Computed values

crystal  space group  system  theory  computed E<sub>g</sub> [eV]  measured
tetragonal NaRbHI  P4mm  -1% uniaxial strain parallel to [001]  HSE06@PBE  4.24  -
SnGe2Si3N8  Pm  -2% uniaxial strain along [001]  PBE+D3(BJ)  2.70  -
trigonal GeSiCSn  P3m1  P = 1 GPa  r2SCAN+rVV10  0.00  -
tetragonal hafnium titanate (HfTiO<sub>4</sub>)  I-4m2  ε<sub>biax</sub> = -2.4% in the (001) plane  mBJ  3.44  HfTiO4 (orthorhombic, Pbcn): optical gap = 3.42 eV (film, annealed, indirect allowed transition, XPS Hf:Ti 0.38:0.62, optical absorption)
orthorhombic mercury indium gallium sulfide (HgInGaS<sub>4</sub>)  Aem2  -  GGA-PBEsol  0.74  HgInGaS4 (hexagonal): band gap = 2.3 eV
monoclinic molybdenum sulfide selenide (MoSeS)  C2/m  +2% biaxial strain parallel to (100), zero out-of-plane strain  PBE+D3(BJ)  0.74  MoSeS (Janus 1H monolayer, P3m1): optical gap = 1.75 eV (monolayer, 77 K, photoluminescence)
WSSe  -  2D form, both in-plane lattice constants changed by +1.6%  GGA-PBE  1.39  -
ZrO2  P42/nmc  -2.4% biaxial strain in the (110) plane  HSE06@PBE  5.93  unstrained ZrO2 (tetragonal, P42/nmc): band gap = 5.8 eV
In3ScO6  R3  on the lattice of Y3ScO6  GGA-PBEsol  1.63  -
wurtzite gallium arsenide  P6<sub>3</sub>mc  -  PBE0@PBE  1.46  GaAs (F-43m): band gap = 1.42 eV (300 K, bulk)
TaAs  I41md  +3% biaxial strain in the (110) plane, other dimensions held  GGA-PBEsol  0.00  -
tetragonal indium yttrium aluminum nitride (InY<sub>2</sub>AlN<sub>4</sub>)  P-4m2  -  HSEsol  1.17  -